DFT results

Compound	Space group	System	Method	Remark	Calculated direct gap Eg,dir [eV]	measured
Mg2BiCl	R3m	-	PBEsol	doubtful: the gap is so narrow that the bands may be crossed or inverted	0.046	-
S3 Sb2	No. 12	-4.5% uniaxial strain along [100]	LAK	-	1.175	unstrained S3 Sb2 (Pnma): smallest direct gap = 1.72 eV (single crystal, optical absorption)
Al1 Ga1 In2 O6	No. 146	-	PBE	-	2.410	-
Br2 Ca1 Cs1 I1	No. 123	-	r2SCAN	-	5.022	-
LiAsI4	C2/m	-	HSE06@PBE	-	2.321	-
Ga2AlP3	P3m1	P3m1 order with 17% unlike pairs	HSE06@PBE	-	2.338	-
B7 Ga1 N8	No. 44	-	LDA	-	1.839	-
CdCl2	R-3m	+0.75% biaxial strain in the (0001) plane	HSE06	-	4.724	unstrained CdCl2 (R-3m): band gap = 6.4 eV (single crystal, near-normal-incidence reflectance)
wurtzite CdTe	No. 186	-	GW (G0W0@PBE)	-	1.260	CdTe (P63mc): band gap = 1.47 eV (film, UV-Vis absorption)
Ga1 In2 O6 Sc1	No. 146	-2.4% uniaxial strain along [11-20]	HSE06	-	4.425	-
Mo1 O6 W1	-	sheet, +3% biaxial strain in its plane	LAK	-	1.021	-
Ge5 N8 Si1	No. 6	-2% uniaxial strain along [001]	PBE	-	2.353	-